Simulation summary

Within r²SCAN, LaPdSi [P63/mmc] is found to have a volume of 22.6 Å³ per atom.
Within r²SCAN, Co3UB2 [P6/mmm] is found to have a volume of 10.7 Å³ per atom. In the lab, Co3UB2 (P6/mmm) shows a volume of 10.89 Å³/atom (diffraction).
Within r²SCAN, Cr2O4(OH)·H2O [P1] is found to have a volume of 10.6 Å³ per atom.
Within r²SCAN, Mo13Ba4O14N7 [P4/mmm] is found to have a volume of 12.4 Å³ per atom.
Within r²SCAN, Lu2MgO4 [Fd-3m] is found to have a volume of 13.5 Å³ per atom.
Within GGA-PBE, Li2B3C3 [P63/mcm] is found to have a volume of 8.6 Å³ per atom.
Within PBE+U, VFeNiO5 [C2/c] is found to have a volume of 12.5 Å³ per atom.
Within HSE, Li2C2O4 [P21/c] is found to have a volume of 9.5 Å³ per atom.
Mg(OH)2·H2O [P1] was studied in r²SCAN+rVV10, where its volume equals 7.9 Å³ per atom.
Co2Li3O5 [C2] was studied in r²SCAN+U, where its volume equals 7.9 Å³ per atom.
Within r²SCAN+rVV10, Pd3K2Se4 [Fddd] is found to have a volume of 24.9 Å³ per atom.
Within GGA-PBE, Pt2Ta [I4/mmm] (non-spin-polarized) is found to have a volume of 16.5 Å³ per atom. Measurements on Pt2Ta (Cmcm) find a volume of 15.90 Å³/atom (diffraction).